{"compound": "PdSe", "space_group": "R-3m", "method": "r2SCAN+rVV10", "mean atomic volume [Å³/atom]": 19.3, "experiment": "PdSe (P42/mbc): volume 19.50 Å³/atom (153 K, diffraction)"}
{"compound": "Ca2ScTaO6", "space_group": "P21/c", "method": "HSE06 hybrid DFT", "theoretical smallest direct gap [eV]": 5.46, "theoretical E_g (with SOC) [eV]": 5.40}
{"compound": "triclinic AlSrSi5O2N7", "space_group": "P1", "method": "r2SCAN meta-GGA", "mean atomic volume [Å³/atom]": 12.2}
{"compound": "orthorhombic potassium silver carbonate (KAgCO3)", "space_group": "Ibca", "method": "HSE06 hybrid DFT", "theoretical E_g [eV]": 3.81}
{"compound": "monoclinic NiGeSb", "space_group": "P21/c", "method": "r2SCAN+rVV10", "net magnetic moment μ [Bohr magnetons per atom]": 0.00}
{"compound": "hexagonal NiMn3", "space_group": "P63/mmc", "method": "r2SCAN meta-GGA", "shear modulus [GPa]": 65, "Young modulus [GPa]": 164}
{"compound": "cubic V4TaHf", "space_group": "F-43m", "method": "r2SCAN meta-GGA", "ΔE_f [eV per atom]": -0.02}
{"compound": "orthorhombic GeRu3O8", "space_group": "Immm", "method": "r2SCAN meta-GGA", "mean atomic volume [Å³/atom]": 10.3}
{"compound": "La2Mo3O12", "space_group": "C2/c", "method": "r2SCAN+U", "net magnetic moment μ [Bohr magnetons per atom]": 0.00}
{"compound": "ThMn12-type titanium beryllide(110)", "method": "r2SCAN meta-GGA", "surface formation energy [J/m^2]": 2.54}
{"compound": "Hf3Si2", "space_group": "P4/mbm", "system": "(211) surface", "method": "DFT (PBEsol)", "surface formation energy [J/m^2]": 2.21}
{"compound": "cubic Tl3Dy(111)", "space_group": "Pm-3m", "method": "RPA, on RPBE's structures", "remark": "relaxed again to a volume 8% larger than its try's", "CO adsorption energy (RPA) [eV]": -0.70}